Computed values

Compound, Space group, System, Theory, Remark, Result, experimental value
ordered Hf₀.₅Ti₀.₅Br₃, "P-31m, #162", "+4.5% biaxial strain in (11-20), no Poisson relaxation", rev-vdW-DF2, doubtful, total energy per atom referenced to zero strain 16.30 meV/atom, -
2H-ZnSe, -, input structure: wurtzite (B4), PBEsol, -, energy relative to the P63mc (form 1) phase 2.94 meV/atom, -
Zr₃Pt₂Si₄, "C2/m, #12", "biaxial ε∥ = +1.5%, (010) plane", PBEsol, -, mean atomic volume 16.7 Å³ per atom, -
Xe, P63/mmc, -3.6% biaxial strain in the (0001) plane, HISS, -, theoretical direct band gap 7.821 eV, unstrained Xe (Fm-3m): band gap = 9.28 eV (experimental value quoted from Haensel et al.)
Nb₂MoReSe₈, "P3m1, #156", "biaxial ε∥ = -2%, (0001) plane", r²SCAN+rVV10, -, electronic DOS in a window of about ±0.4 eV centered on the Fermi energy 0.532 states/eV per atom; total energy per atom referenced to zero strain 11.82 meV/atom; avg. in-plane stress (+ = tension) -4.279 GPa, -
ordered Ga₀.₅Sc₀.₅N, "P-3m1, #164", -, HLE16, -, reciprocal of the direction-averaged inverse hole effective mass 0.394 mₑ, -
SnP₂O₆F₂, "P-3, #147", -, SevenNet-0+D3(BJ) (machine-learned potential), -, B0 20 GPa, -
Ba2TlSbO6, P4/mmm, P4/mmm order with 67% unlike pairs, SCAN, doubtful: it includes the strain energy of another functional's geometry, energy per atom referenced to the Fm-3m atomic arrangement 12.80 meV/atom, -
CuS, "R3m, #160", -, r2SCAN, -, electronic DOS in a window of about ±0.2 eV centered on the Fermi energy 0.770 states/eV per atom, -
CoRh6Au, P4/mmm, -, PBEsol+DMFT, not the ground state, maximum long-time d-shell magnetic moment in the paramagnetic phase 1.195 μ_B; largest equal-time local magnetic moment of any d shell 1.833 μ_B; mass enhancement m*/m 1.619, -
C14H8Hg2I4S6, P-1, -, r²SCAN+D3(BJ), -, theoretical E_gap 1.95 eV, -
anatase TiO₂, "I4₁/amd, #141", "biaxial ε∥ = -2%, (001) plane", r2SCAN, -, mean atomic volume 11.3 Å³ per atom, "unstrained TiO2 (I41/amd): volume = 11.35 Å³/atom (298 K, diffraction)"